Calculated properties

* sodium barium arsenide Na4BaAs2 in R-3m, biaxially strained by +3% in the (10-10) plane, cell otherwise fixed: PBEsol+D3 calculated smallest direct gap 0.314 eV
* tin germanide SnGe11 in C222, (010)-plane biaxial strain: -0.5%: r²SCAN (remark: doubtful: the gap is so narrow that the bands may be crossed or inverted) calculated smallest direct gap 0.033 eV
* Y2CF2 in P-3m1: B1WC calculated smallest direct gap 2.182 eV
* MgGa2S2Se2 in P1: LC-ωPBE calculated smallest direct gap 8.355 eV, shear modulus (Hill average) 24.10 GPa, Young's modulus (Hill average) 61.22 GPa, Poisson's ratio (Hill average) 0.270, longitudinal speed of sound in a polycrystal 4.412 km/s, transverse speed of sound in a polycrystal 2.476 km/s
* C2H6N4Se2 in P21/c: RS-DDH calculated smallest direct gap 2.958 eV
* Ba2SrCl6 in P-62m: DD-RSH-CAM calculated smallest direct gap 7.152 eV
* ilmenite-type LiNbO3 in R-3, +2.25% uniaxial strain along [1-100], other dimensions held: RS-DDH calculated smallest direct gap 6.100 eV; vs experiment: unstrained LiNbO3 (R3c): smallest direct gap 3.9 eV (single crystal, 298 K, direct transition)
* lithium mercury indium selenide Li3Hg2In3Se8 in P-4: HSE calculated smallest direct gap 1.798 eV
* rubidium silver yttrium fluoride Rb2AgYF6 in Fm-3m, in the unit cell of Rb2KYF6: GGA-PBEsol calculated smallest direct gap 3.066 eV
* cadmium selenide in P42/mnm, (100)-plane biaxial strain: +4.5%: WC calculated smallest direct gap 0.384 eV; vs experiment: unstrained CdSe (hexagonal, P63mc): band gap 1.7 eV
* C8H8OS2 in P-1, (001)-plane biaxial strain: +1%: GW (G₀W₀@r2SCAN) calculated smallest direct gap 4.103 eV
* bismuth molybdenum nitride BiMoN3 in Ama2: GW (G₀W₀@r2SCAN) calculated smallest direct gap 1.756 eV, median energy of the optical transitions 4.322 eV
* indium gallium nitride InGaN2 in P-3m1: HSE calculated smallest direct gap 1.833 eV, hole mass (harmonic mean over directions) 0.590 m_e; vs experiment: In0.5Ga0.5N (alloy, wurtzite, P63mc): band gap 1.75 eV (film, 295 K, optical absorption)
* scandium titanium oxide Sc2Ti2O7 in Fd-3m, at p = 4 GPa: GGA-PBEsol calculated smallest direct gap 2.239 eV
* davemaoite (calcium metasilicate) in Pm-3m: WC calculated smallest direct gap 5.021 eV
* C2H6Zn in P21/c, in the unit cell of C2H6Cd: HSE06+D3 calculated smallest direct gap 5.536 eV